[HSE12s+SOC] Nb2V2B3 (C2/m), on the lattice of Nb2V2C3: average DOS within approximately ±0.2 eV of the Fermi level = 0.265 states/eV per atom
[PBEsol] palmierite-type Ba3Nb2O8 (R-3m), -0.5% biaxial strain in the (0001) plane: V/N = 16.9 Å³/atom [lab value: unstrained Ba3Nb2O8 (R-3m): volume = 17.29 Å³/atom (diffraction)]
[PBEsol] PbHg2ZnSe4 (R3m, rhombohedral): enthalpy of formation = -0.29 eV atom⁻¹
[HSE06] Lu4NO3 (Pm-3m, cubic): average DOS within approximately ±0.2 eV of the Fermi level = 0.228 states/eV per atom, G_H = 105.2 GPa, Young's modulus (Voigt–Reuss–Hill average) = 260.7 GPa, elastic constant C11 = 362.0 GPa, elastic constant C12 = 68.35 GPa, elastic constant C44 = 84.00 GPa
[TM] K2ZrTaO6 (Fm-3m, cubic) (remark: doubtful: it includes the strain energy of another functional's geometry): enthalpy of formation = -2.67 eV atom⁻¹
[r²SCAN+D3(BJ)] C18H16S2 (P21/c, monoclinic): enthalpy of formation = -0.08 eV atom⁻¹
[r²SCAN] Zr4Co3NiSi4 (I-42m, tetragonal), +0.5% biaxial strain parallel to (001): average DOS within approximately ±0.4 eV of the Fermi level = 0.811 states/eV per atom, spin polarization P close to the Fermi level = -46.29 %, max. atomic spin moment m_s = 0.813 μ_B
[LDA] TaCoCu2Al4 (P4/mmm): enthalpy of formation = -0.20 eV atom⁻¹
[PBEsol+DMFT] ordered TiSbTe0.5Se0.5 (Imm2, orthorhombic), external pressure of 0.5 GPa: computed energy band gap = 0.00 eV
[N12] Pd6AlSb (Cmmm, orthorhombic): average DOS within approximately ±0.4 eV of the Fermi level = 0.472 states/eV per atom
[vdW-DF2] ordered Cs1.5Rb1.5Bi (P3m1, trigonal), +0.8% biaxial strain parallel to (0001): average DOS within approximately ±0.2 eV of the Fermi level = 0.752 states/eV per atom
[r²SCAN] Mg3LuAl2N3O3 (C2/m, monoclinic): bulk modulus B_0 = 192 GPa